Calculated properties

[HSE06 hybrid DFT] Hg3O2Cl2 (space group P2_1/c): calculated electronic band gap = 1.3 eV
[VASP (PBEsol with hybrid band edges)] SnSe grown at 300 °C (anion share 1) with Na at a doping level of 10^18.56 cm⁻³ (remark: an upper limit): log10 of the compensating charge density in e/cm³ = 12
[PET-MAD corrected by r2SCAN, by classical dynamics] NaLiBa2H6 (space group Fm-3m), element: H, temperature: 600, vacancies: 2: log10 of the H tracer diffusion coefficient (or its upper bound) at 600 K with 2% H vacancies, from MD with a DFT-corrected potential = -6.14 cm²/s, base-10 logarithm of the partial ionic conductivity of hydrogen at 600 K with 2% of H sites unoccupied (value or upper bound) = -1.21 log₁₀ of S/cm, Arrhenius barrier E_act for H diffusion at a vacancy fraction of 2% on H sites, by MD with a DFT-corrected force field = 0.33 eV
[r2SCAN meta-GGA] MgNiP (space group Pnma): total magnetic moment per atom = 0.0 μB/atom
[r2SCAN meta-GGA] SbOCl (space group P2_1/c): atomic volume = 21 Å³ per atom
[GGA-PBEsol] NdZnAsO (space group R-3m) (remark: 4f moments left out): total magnetic moment per atom = 0.0 μB/atom
[PET-MAD corrected by r2SCAN, by classical dynamics] Ba2Pb2ZnF10 (space group I4/mmm), element: F, temperature: 800, vacancies: 0: log₁₀ F tracer diffusivity (or upper bound) in the defect-free crystal at 800 K from MD with a DFT-corrected potential = -6.45 cm²/s, log F-ion conductivity (or upper bound) of the defect-free crystal at 800 K = -1.27 log₁₀ of S/cm, Arrhenius barrier E_act for F diffusion in the ideal crystal, by MD with a DFT-corrected force field = 0.78 eV
[vdW-DF-cx] Cs2SnO2 (space group P2_1/m), (001) surface: surface energy γ = 0.2 J/m2
[HSE06+D3] Sb2Te5O16F8 (space group P2_1/c): total magnetic moment per atom = 0.0 μB/atom
[an optimally tuned hybrid with spin-orbit coupling] Ac3SbSe3 (space group Cc): calculated electronic band gap = 1.6 eV
[r2SCAN meta-GGA] TbNi2B6 (space group Cmmm): mass per unit volume = 6.94 g cm⁻³, N(EF) = 0.211 per eV per atom
[r2SCAN+rVV10] CaYOF3 (space group P4/nmm): formation energy per atom = -4.3 eV atom⁻¹
[RPBE] LaPdP (space group P6_3/mmc), (10-12) surface: hydrogen adsorption energy calculated with the RPBE functional = -0.50 eV, chlorine adsorption energy calculated with the RPBE functional = -2.24 eV, RPBE adsorption energy of H relative to that of Cl = 1.74 eV
[r2SCAN meta-GGA] CuAu-type CuGaS2, spin polarization neglected: atomic volume = 19 Å³ per atom; vs measured: CuGaS2 (I-42d): volume 18.75 Å³/atom (diffraction)
[HSE (33% exact exchange)] cubic GaN doped with magnesium to a concentration of 10^15.8 cm⁻³ and annealed at 900 °C after growth at 900 °C, anion share 1 and a hydrogen pressure of 10^0 bar (remark: hydrogen from H2 or its compound with the anion, whichever gives it the lower chemical potential): acceptor binding energy = 0.351 eV
[r2SCAN+U] LiVMoO6 (space group Cm): total magnetic moment per atom = 0.0 μB/atom
[HSE06 hybrid DFT] TiNF (space group R-3m): calculated electronic band gap = 2.6 eV
[r2SCAN meta-GGA] Heusler NdCu2In (remark: 4f moments left out): total magnetic moment per atom = 0.0 μB/atom
[r2SCAN+rVV10] Hf5Pt4Bi (space group Pmmn): total magnetic moment per atom = 0.0 μB/atom
[r2SCAN+rVV10] CsTlF2 (space group P2_1/m): calculated electronic band gap = 4.0 eV
[PET-MAD, on a structure that it relaxed and DFT didn't] NbRhSb (space group Pnma), (100) surface: H adsorption energy from a machine-learned potential (structure relaxed with the same potential) = -0.10 eV, ΔE_ads of CO (ML potential for both geometry optimisation and energy) = -1.49 eV, difference in adsorption energies (H minus CO) from geometry optimisation with a machine-learned force field = 1.40 eV
[BEEF-vdW] BaSrAl6 (space group Pmm2), compare: mixture: E_f (BEEF-vdW) = -0.225 eV atom⁻¹, σ(ΔEf) over the BEEF-vdW ensemble = 0.169 eV atom⁻¹, spread of ΔE = E − E(competing-phase mixture) = 20 meV/atom, share of ensemble functionals that energetically favor it over the mixture of competing phases = 9 %
[r2SCAN meta-GGA] Cu2ZnSc2S5 (space group R3m): calculated lowest direct bandgap = 1.47 eV
[r2SCAN meta-GGA] Sr2Pt2Cd (space group Immm): formation energy per atom = -0.8 eV atom⁻¹